DFT results

According to r2SCAN+rVV10, the (110) facet of tetragonal Pd3Te (No. 82) has a work function of 4.64 eV. At the DFT-r2SCAN level, the (01-15) facet of rhombohedral Sc5Se4S (No. 166) shows a surface energy of 0.82 J/m². According to DD-RSH-CAM with spin-orbit coupling, orthorhombic ZnMg4Se5 (No. 36) has a calculated excess of the least direct gap over the band gap by DD-RSH-CAM of 0.00 eV. According to r2SCAN+rVV10, tetragonal Ga4MnCdS8 (No. 81) has a bulk modulus of 47 GPa. At the Meep, on r2SCAN level, Sc4FeAl3 (P4/mmm) shows a wire-grid extinction ratio at 193 nm of 19.0 dB and a wire-grid transmittance at 193 nm of 32 %. At the r2SCAN+rVV10 level, CsNaAg2Te2 (P-3m1) shows a net moment of 0.00 μB per atom. At the DFT-r2SCAN level, hexagonal SnCs2Ge3O9 (No. 176) shows a bulk modulus of 73 GPa. At the PBEsol+DMFT at 600 K with no U on the anions, paramagnetic, from the conductivity under 0.5 eV level, monoclinic In2Co3O8 (No. 12) shows a plasma energy of the conductivity under 0.5 eV by DMFT of 1.39 eV. According to DFT-r2SCAN, CrAs (P63/mmc) has a largest atomic moment of 2.83 μB and a lead of parallel spins over the best other order of -25 meV per magnetic atom. Measurements on CrAs (phase not stated) find an ordered moment of 1.7 μB (for Cr, helimagnetic, ambient pressure, neutron diffraction). According to DFT-r2SCAN, wolframite InTaO4 (P2/c) has a lattice thermal conductivity along a at 300 K by the Boltzmann equation in r2SCAN of 12.72 W/(m K), a lattice thermal conductivity along b at 300 K by the Boltzmann equation in r2SCAN of 9.54 W/(m K), a lattice thermal conductivity along c at 300 K by the Boltzmann equation in r2SCAN of 16.02 W/(m K), a free path beyond which half of the heat is carried at 300 K by the Boltzmann equation in r2SCAN of 48.8 nm, a mean lattice thermal conductivity with one isotope of each element at 300 K by the Boltzmann equation in r2SCAN of 12.77 W/(m K) and a share of the heat-carrying phonons' scattering that is by four-phonon collisions at 300 K by the Boltzmann equation in r2SCAN of 3.6 %. At the DFT-r2SCAN level, beta-NaFeO2-type MgSiN2 shows a calculated least direct gap of 5.18 eV. Experimentally, MgSiN2 (Pna21) has a smallest direct gap of 6.35 eV (film, optical transmittance). At the r2SCAN+rVV10, for the best-conducting or the mean polarisation level, Ni2N (P4/mmm) (remark: above a zero of ε1 at 1.53 eV that is too damped to count) shows an energy of the lowest plasmon for the best-conducting or the mean polarisation of 10.86 eV. According to DFT-HSE06, CuBe2GaS4 (I-42m) has a calculated band gap of 3.40 eV. At the DFT-PBEsol level, schafarzikite-type MgSb2O4 (temperature: 300) shows a lattice thermal conductivity in its best direction at 300 K by the Boltzmann equation in PBEsol of 3.07 W/(m K), a mean lattice thermal conductivity with one isotope of each element at 300 K by the Boltzmann equation in PBEsol of 2.27 W/(m K), a share of the heat-carrying phonons' scattering that is by four-phonon collisions at 300 K by the Boltzmann equation in PBEsol of 28.2 %, a free path beyond which half of the heat is carried at 300 K by the Boltzmann equation in PBEsol of 5.1 nm, a lattice thermal conductivity along a at 300 K by the Boltzmann equation in PBEsol of 1.82 W/(m K) and a lattice thermal conductivity along b at 300 K by the Boltzmann equation in PBEsol of 1.82 W/(m K). According to DFT-r2SCAN, monoclinic TiBa2O4 (No. 14) has an energy of formation of -3.29 eV per atom. Experimentally, it has a formation enthalpy of -2233.4 kJ/mol (monoclinic, 298 K). According to r2SCAN+rVV10, Ba3As4 (Fdd2) has an energy of formation of -1.21 eV per atom.